Computed values

We ran DFT (PBE) on monoclinic Ga3Fe14Ho2C2 (C2/m) and found that its lattice constant a is 9.725 Å, its unit cell dimension b is 8.528 Å, its unit cell dimension c is 6.511 Å and its lattice angle β of the conventional cell is 98.80 degrees.
We ran SevenNet-0 (machine-learned potential) on tetragonal PZT 50/50 (I4mm) and found that its atomic volume is 14 Å^3/atom.
We ran GFN1-xTB (tight binding) on h-boron nitride (under uniaxial strain of -2.4% in the [11-20] direction, other dimensions fixed) and found that its calculated min. direct gap is 3.447 eV. Experimentally, BN (hexagonal (layered), P63/mmc) has a smallest direct gap of 6.42 eV (film, 300 K, photocurrent excitation spectroscopy).
When orthorhombic Sn2CoAu (Pmma) is calculated with DFT (PBEsol), the atomic volume is 19 Å^3/atom.
When orthorhombic Nb2TaK3O9 (Amm2) ((100) plane strained biaxially by +3%) is calculated with DFT (PBEsol) (remark: doubtful), the hole effective mass (harmonic mean over directions) is 1.652 m_e.
We ran PET-OMAD-S (machine-learned potential) on tetragonal CaPb2Cl6 (I4/mmm) and found that its atomic volume is 28 Å^3/atom.
When a freestanding sheet of chromium triiodide is calculated with HSEsol, the ionisation energy is 6.4 eV.
When trigonal Cd3MgSe4 (P3m1) is calculated with DFT (PBE), the atomic volume is 29 Å^3/atom.
When tetragonal Ni3Co (I4/mmm) (ε_[001] = +1%, uniaxial) is calculated with DFT (PBEsol), the average lateral strain is -0.349 %.
We ran r2SCAN meta-GGA on KLuHf2Se6 (Amm2) and found that its calculated band gap E_g is 0.5 eV.
We ran rSCAN on rhombohedral GaTlPAs (R3m) (remark: doubtful: it includes the strain energy of another functional's geometry) and found that its formation energy per atom is -0.1 eV per atom.
When orthorhombic Cd2Mg2SeTe3 (Fmm2) ((001) plane strained biaxially by +1.6%) is calculated with PET-OMAD-S+D3(BJ) (machine-learned potential), the atomic volume is 31 Å^3/atom.